When Cr3S4-type Ti₂FeS₄ in C2/m is calculated with PBE, the lattice parameter a is 12.86 angstrom, the cell parameter along the b axis is 3.365 angstrom, the lattice constant c is 5.910 angstrom, the D_calc is 4.072 g/cm³, the ⟨dNN⟩ is 2.388 angstrom and the β angle of the conventional unit cell is 116.8 deg. Experimentally, Ti2FeS4 (C2/m) has a = 5.949, b = 3.418, c = 11.509 Å (monoclinic Cr3S4 type, I2/m setting, powder XRD, on the paper's own axes) and a density of 3.95 g/cm³ (heideite).
When the point defect Mg(Cu) (site 2 of 4) in trigonal ordered CuCl₀.₇₅Br₀.₂₅ in P3m1 (6.25% Mg) is calculated with PBEsol, the lattice parameter a is 3.808 angstrom, the lattice constant c is 12.74 angstrom, the doped-site bond distance d_avg, averaged over the 4 nearest neighbours is 2.506 angstrom and the relative change in mean atomic volume is 2.387 %.
We ran r2SCAN on the point defect C(N) (site 1 of 3) in orthorhombic ordered Hf₀.₇₅Zr₀.₂₅N in Pmmm (12.5% C) and found that its lattice parameter a is 3.211 angstrom, its cell parameter along the b axis is 4.546 angstrom, its lattice constant c is 6.441 angstrom, its doped-site bond distance d_avg, averaged over the 6 nearest neighbours is 2.251 angstrom and its relative change in mean atomic volume is 1.069 %.
When the point defect Sn(Ga) in trigonal Al₂GaP₃ in P3m1 (1 in 4) is calculated with PBEsol, the lattice parameter a is 3.888 angstrom, the lattice constant c is 9.489 angstrom, the doped-site bond distance d_avg, averaged over the 4 nearest neighbours is 2.524 angstrom and the relative change in mean atomic volume is 1.721 %.
When orthorhombic ordered W₀.₅Mo₀.₅ in Cmmm is calculated with PBEsol, the lattice parameter a is 3.146 angstrom, the cell parameter along the b axis is 4.443 angstrom, the lattice constant c is 13.32 angstrom, the D_calc is 14.97 g/cm³, the ⟨dNN⟩ is 2.715 angstrom and the minimum nearest-neighbour distance is 2.710 angstrom.
We ran PBE on the point defect Mo(W) in delta-WC (12.5% Mo) and found that its lattice parameter a is 2.919 angstrom, its lattice constant c is 2.844 angstrom, its doped-site bond distance d_avg, averaged over the 6 nearest neighbours is 2.208 angstrom and its relative change in mean atomic volume is -0.137 %.
We ran PBE on GeSiN2O in Cm and found that its lattice parameter a is 5.674 angstrom, its cell parameter along the b axis is 9.167 angstrom and its lattice constant c is 5.034 angstrom.
We ran r2SCAN on MgCd2Hg3S6 in Cm and found that its lattice parameter a is 7.193 angstrom, its cell parameter along the b axis is 12.46 angstrom and its lattice constant c is 7.164 angstrom.
When Sb substituting for Se (site 2 of 3) in Hf2Se3Te in P3m1 (1 in 12) is calculated with PBE+D3(BJ), the lattice parameter a is 3.740 angstrom, the lattice constant c is 12.52 angstrom, the doped-site bond distance d_avg, averaged over the 3 nearest neighbours is 2.887 angstrom and the relative change in mean atomic volume is 0.057 %.
When P substituting for Te in WHfS2Te2 in P-6m2 (1 in 8) is calculated with PBE+D3(BJ), the lattice parameter a is 3.247 angstrom, the lattice constant c is 13.81 angstrom, the doped-site bond distance d_avg, averaged over the 12 nearest neighbours is 3.276 angstrom and the relative change in mean atomic volume is -1.288 %.
When tetragonal RuTiO₄ in P4̄2₁m is calculated with r2SCAN, the lattice parameter a is 4.611 angstrom and the lattice constant c is 5.912 angstrom.
When the point defect As(Se) in trigonal TaMoS₃Se in P3m1 (1 in 4) is calculated with PBE+D3(BJ), the lattice parameter a is 3.261 angstrom, the lattice constant c is 12.03 angstrom, the doped-site bond distance d_avg, averaged over the 3 nearest neighbours is 2.565 angstrom and the relative change in mean atomic volume is -0.790 %.